Calculated properties

Crystal	Space group	Case	Functional	Remark	Result	measured
BaCaSe4Sr2	Cmmm	under biaxial strain of +0.75% in the (010) plane	LDA	-	V/N 29 A^3/atom	-
hafnium nitride (HfN)	P-62m	-	SevenNet-0 (machine-learned potential)	without LO-TO splitting	highest optical phonon frequency at Γ 614 1/cm	-
VPt3	Pm-3m	+3% uniaxial strain along [001], other dimensions held	WC	-	net magnetization 0.3 Bohr magnetons per atom	unstrained VPt3 (Pm-3m): saturation moment per atom = 0.025 μB (4.2 K, high-field magnetization to 150 kOe)
GaNiTi	P-62m	under biaxial strain of +0.5% in the (10-10) plane	r²SCAN	-	V/N 14 A^3/atom	unstrained GaNiTi (P-62m): volume = 14.08 Å³/atom (diffraction)
C2ScTa	R-3m	-	HSE06	-	frequency of the lowest Γ-point optical mode (negative values denote imaginary frequencies) 175.7 1/cm	-
GeHf	Fm-3m	-	MS2	-	ΔHf -0.6 eV/atom	-
AgH3Pd	P63/mmc	at the lattice parameters of KPdH3	r²SCAN	-	D(E) averaged from about 0.2 eV below to about 0.2 eV above EF 0.103 states/eV per atom	-
AgAl2CaGa	I4mm	-	PET-OMat-S (machine-learned potential)	without LO-TO splitting	highest optical phonon frequency at Γ 266 1/cm	-